YbOCl (space group R-3m) | DFT (PBEsol) | f-electron excitation energy to the unoccupied bands in the Hubbard-I approximation: 7.6 eV
ZnRu<sub>2</sub>LiP<sub>2</sub> (space group P4mm, no. 99) | r2SCAN meta-GGA | calculated density: 6.36 g cm⁻³ | energy above the lowest-energy combination of other phases: 32 meV/atom | cohesive energy: 4.34 eV atom⁻¹ | density of states at the Fermi level: 0.23 per eV per atom
LiH<sub>2</sub>PO<sub>4</sub>·H<sub>2</sub>O (space group P1, no. 1), gap: HSE06, wavelength: 589, thickness: 500 | r2SCAN+D4 with independent particles and HSE06's gap | independent-particle electronic dielectric constant: 2.30
olivine CoLiPO<sub>4</sub>, element: Li | r2SCANh | average binding energy of lithium to the host lattice: 4.31 eV | V<sub>avg</sub> for 100% Li extraction: 4.31 V | volume change upon lithium uptake relative to the lithium-free structure: 5.4 % | calculated electronic band gap of the fully Li-deintercalated structure: 2.38 eV | average voltage for full Li extraction: 4.31 V
LuAlO3 (space group P63/mmc) | HSE06 hybrid DFT | calculated E<sub>gap</sub>: 5.30 eV
Pb<sub>2</sub>OI<sub>2</sub> (space group Ibam, no. 72) | r2SCAN+rVV10 | formation energy: -0.96 eV atom⁻¹
FeSr<sub>4</sub>OS<sub>4</sub> (space group P6<sub>3</sub>mc, no. 186) | r2SCAN meta-GGA | formation energy: -2.17 eV atom⁻¹
Cd<sub>2</sub>EuBa (space group Fm-3m, no. 225) | DFT (PBE) | calculated E<sub>gap</sub>: 0.00 eV
Bi<sub>4</sub>RuBr<sub>2</sub> (space group C2/m, no. 12) | r2SCAN+rVV10 | cell volume per atom: 31.4 Å³/atom
Tl<sub>2</sub>S (space group R-3m, no. 166) | r2SCAN+rVV10 | cell volume per atom: 30.0 Å³/atom [expt.: Tl2S (R3): volume 28.91 Å³/atom (diffraction)]
Bi<sub>2</sub>Au<sub>3</sub>NaCs<sub>2</sub> (space group R3m, no. 160) | r2SCAN+rVV10 | cell volume per atom: 33.1 Å³/atom
ScSbTe (space group P4/nmm, no. 129), spin polarisation off | r2SCAN meta-GGA | calculated density: 6.37 g cm⁻³ | cohesive energy: 3.92 eV atom⁻¹ | density of states at the Fermi level: 0.18 per eV per atom
NiCs<sub>2</sub>I<sub>4</sub> (space group P2<sub>1</sub>/m, no. 11) | r2SCAN+rVV10 fit to orders | Weiss constant from a fit to ordered spin states: -51 K
LiBa2AgP2 (space group P-6m2) | HSE06 hybrid DFT | calculated E<sub>gap</sub>: 1.13 eV
Ni<sub>4</sub>ZrAs<sub>2</sub> (space group P4<sub>2</sub>/mnm, no. 136) | DFT (PBE) | calculated density: 8.36 g cm⁻³ | energy above the lowest-energy combination of other phases: -48 meV/atom | cohesive energy: 5.00 eV atom⁻¹ | density of states at the Fermi level: 0.98 per eV per atom
Ga<sub>3</sub>Ni<sub>2</sub> (space group P-3m1, no. 164) | r2SCAN meta-GGA | calculated density: 7.98 g cm⁻³ | energy above the lowest-energy combination of other phases: -42 meV/atom | cohesive energy: 3.99 eV atom⁻¹ | density of states at the Fermi level: 0.26 per eV per atom
AlScB<sub>2</sub> (space group R3m, no. 160) | r2SCAN meta-GGA | formation energy: -0.42 eV atom⁻¹
Ir<sub>3</sub>Hf (space group Pm-3m, no. 221) | r2SCAN meta-GGA | shear elastic modulus: 168 GPa | Young's modulus: 425 GPa
NaMoO<sub>6</sub>I (space group P2<sub>1</sub>2<sub>1</sub>2, no. 18) | HSE06 hybrid DFT | calculated lowest direct bandgap: 4.55 eV
Al<sub>4</sub>Na<sub>5</sub>F<sub>17</sub> (space group Immm, no. 71) | r2SCAN meta-GGA | calculated density: 2.82 g cm⁻³ | energy above the lowest-energy combination of other phases: 71 meV/atom | cohesive energy: 4.84 eV atom⁻¹
cotunnite HfO<sub>2</sub> (space group Pnma, no. 62) | r2SCAN meta-GGA | net spin moment: 0.00 μ_B/atom
TcRaI<sub>6</sub> (space group R-3m, no. 166) | r2SCAN+rVV10 | calculated density: 5.65 g cm⁻³ | energy above the lowest-energy combination of other phases: 61 meV/atom | cohesive energy: 2.98 eV atom⁻¹
NaLa2FeO6 (space group P21/c) | DFT (PBE) | maximum on-site magnetic moment: 2.21 μ_B | μ_0M_s: 0.00 T | energy by which FM order is favored over the best competing order: -4 meV per magnetic atom
PrNi4Cd (space group F-43m) | r2SCAN meta-GGA | formation energy: -0.23 eV atom⁻¹
ThCr2Si2-type Co<sub>2</sub>SrSi<sub>2</sub> (space group I4/mmm, no. 139) | r2SCAN meta-GGA | cell volume per atom: 16.5 Å³/atom
Sn<sub>2</sub>Ni<sub>2</sub>Ac (space group P4/nmm, no. 129) | r2SCAN meta-GGA | calculated density: 9.06 g cm⁻³ | energy above the lowest-energy combination of other phases: -3 meV/atom | cohesive energy: 4.40 eV atom⁻¹ | density of states at the Fermi level: 0.65 per eV per atom
Ni<sub>3</sub>Si<sub>2</sub>P<sub>2</sub> (space group C2/m, no. 12) | DFT (PBE) | net spin moment: 0.00 μ_B/atom
rhombohedral FeF<sub>3</sub> | r2SCAN+U fit to orders, Monte Carlo | Néel temperature T<sub>N</sub> from a fit to the energies of magnetic orderings: 376 K [expt.: Néel temperature 364 K (onset of antiferromagnetism with weak ferromagnetism)]
VScO<sub>4</sub> (space group P6<sub>4</sub>22, no. 181) | DFT (PBE) | calculated lowest direct bandgap: 3.26 eV [expt.: VScO4 (I41/amd): optical gap 3.49 eV (77 K, lowest band of the luminescence excitation spectrum)]
sulfamide (O2N2H4S) (space group Fdd2) | DFT (PBE) | net spin moment: 0.00 μ_B/atom
CuRb<sub>2</sub>O<sub>2</sub> (space group I4/mmm, no. 139) | r2SCAN meta-GGA | cell volume per atom: 22.6 Å³/atom
RbLiZrF6 (space group P4/nmm) | r2SCAN meta-GGA | calculated density: 3.44 g cm⁻³ | energy above the lowest-energy combination of other phases: 32 meV/atom | cohesive energy: 5.14 eV atom⁻¹